Simulation summary

## Ni$_{2}$CdO$_{4}$ [No. 88]
PET-OMat-S (machine-learned potential) results
V/N: 11.4 Å^3/atom

## MgCdZnO$_{3}$ [No. 8]
DFT (PBEsol) results
V/N: 13.1 Å^3/atom

## beta-W-type Nb$_{3}$In
DFT (PBE) results
V/N: 18.8 Å^3/atom
measured: volume 18.64 Å³/atom (diffraction)

## LiMgAg$_{2}$ [No. 123]
PET-OMat-S (machine-learned potential) results
V/N: 17.5 Å^3/atom

## BiSbTe$_{3}$ [No. 160]
PET-OMAD-S+D3(BJ) (machine-learned potential) results
V/N: 30.6 Å^3/atom

## BeZnSTe [No. 160]
DFT (PBE) results
V/N: 21.7 Å^3/atom

## ordered Sn$_{0.125}$Si$_{0.375}$Ge$_{0.5}$ [No. 38]
DFT-LDA results
V/N: 22.7 Å^3/atom

## wolframite-type ScTaO$_{4}$ [No. 13]
r2SCAN meta-GGA results
V/N: 11.6 Å^3/atom

## rhombohedral LiNbO$_{3}$ [No. 161]
DFT (PBEsol) results
V/N: 10.5 Å^3/atom
measured: volume 10.62 Å³/atom (293 K, diffraction)

## ordered Si$_{0.5}$Ge$_{0.25}$Sn$_{0.25}$ [No. 51]
PET-OMAD-S (machine-learned potential) results
V/N: 23.8 Å^3/atom

## Ba$_{3}$In$_{2}$Sb$_{4}$ [No. 12]
RPBE results
V/N: 39.2 Å^3/atom

## α-LiGaO2 [R-3m]
SevenNet-0 (machine-learned potential) results
V/N: 9.2 Å^3/atom
measured: LiGaO2 (Pna21): volume 10.75 Å³/atom (diffraction)